With PET-OMAD-S (machine-learned potential), we obtain for platinum(IV) selenide in #205 a volume of 19 Å³/atom. In the lab, PtSe2 (P-3m1) shows a volume of 20.18 Å³/atom (diffraction). Calculations on AuCoCaSiGe in #115 (superlattice with a 4 + 4 repeat) with GGA-PBEsol yield a volume of 17 Å³/atom. Calculations on EuFCl in #129 with SevenNet-0 (machine-learned potential) yield a volume of 20 Å³/atom. With SOGGA, we obtain for CdMnCs₂Br₆ in #187 (superlattice with a 2 + 2 repeat) (remark: not the ground state) a volume of 32 Å³/atom. With SevenNet-l3i5 (machine-learned potential), we obtain for ZnMgC in #166 (superlattice with a 4 + 4 repeat) a volume of 12 Å³/atom. With GGA-PBEsol, we obtain for Ir₂CaSr in #26 a volume of 26 Å³/atom. With GGA-PBEsol, we obtain for WCrZn₂N₄ in #156 (superlattice with a 2 + 2 repeat) a volume of 10 Å³/atom. Calculations on YMg₂SiGe in #67 (superlattice with a 2 + 2 repeat) with PET-OMat-S (machine-learned potential) yield a volume of 21 Å³/atom. With PET-OMAD-S (machine-learned potential), we obtain for Ti₃Zr₃Sc₂P₄ in #31 (superlattice with a 2 + 2 repeat) a volume of 17 Å³/atom. With GGA-PBEsol, we obtain for Hf₃Si in #223 a volume of 19 Å³/atom. With r²SCAN, we obtain for AgCuPd₃Sb in #47 (superlattice with a 1 + 1 repeat) a volume of 16 Å³/atom. With r²SCAN, we obtain for HgCdSe₂ in #123 (superlattice with a 3 + 3 repeat) a volume of 23 Å³/atom.